Calculated properties

In experiments on WN (P-6m2), the formation enthalpy is -24.5 kJ/mol (δ, WC-type, 298 K). With MACE-MPA-0 (machine-learned potential), we obtain for hexagonal tungsten mononitride (No. 187) a formation energy of -0.26 eV per atom.

With r²SCAN+rVV10, we obtain for Mn1 Pd1 Pt2 Ru8 (No. 38) (remark: not the ground state; doubtful: it includes the strain energy of another functional's geometry) a formation energy of 0.06 eV per atom.

With LDA, we obtain for C18H10Cl2N2O4 (No. 14) (remark: doubtful: it includes the strain energy of another functional's geometry) a formation energy of -0.20 eV per atom.

Experimentally, PtGe (Pnma) has a formation enthalpy of -90.79 kJ/mol (direct synthesis calorimetry). With HSE06, we obtain for platinum monogermanide (PtGe) (No. 194) (remark: doubtful: it includes the strain energy of another functional's geometry) a formation energy of -0.54 eV per atom.

Calculations on Li3AgSc4Se8 (P-3m1) with PBEsol yield a formation energy of -1.49 eV per atom.

With PBEsol, we obtain for Hf1 In1 Pt1 (No. 189) a formation energy of -0.78 eV per atom.

With PBEsol, we obtain for Au1 Ba6 Mg1 (No. 139) a formation energy of -0.15 eV per atom.

With MACE-MPA-0 (machine-learned potential), we obtain for MoW3S3Se5 (P3m1) (remark: doubtful: it includes the strain energy of another functional's geometry) a formation energy of -0.65 eV per atom.

With PBEsol, we obtain for Sb1 Se3 Sn2 Te1 (No. 5) a formation energy of -0.26 eV per atom.

Calculations on Au4 Mg1 Ti1 (No. 65) with MS-PBEl yield a formation energy of -0.59 eV per atom.

With BLYP, we obtain for Zr4TiN5 (C2/m) (remark: doubtful: it includes the strain energy of another functional's geometry) a formation energy of -1.58 eV per atom.

Calculations on Fr2NaLiSe2 (P-4m2) with PET-MAD-S 1.6 (machine-learned potential) yield a formation energy of -1.25 eV per atom.

With HSE06, we obtain for LuLa3O (Pm-3m) a formation energy of -1.16 eV per atom.

With LDA, we obtain for Co3 Ge3 Pd2 (No. 156) a formation energy of -0.06 eV per atom.

Calculations on Cu2 Pt5 Zr1 (No. 139) with SevenNet-l3i5 (machine-learned potential) yield a formation energy of -0.61 eV per atom.

With optPBE-vdW, we obtain for La1 Li1 Pd1 (No. 189) a formation energy of -0.59 eV per atom.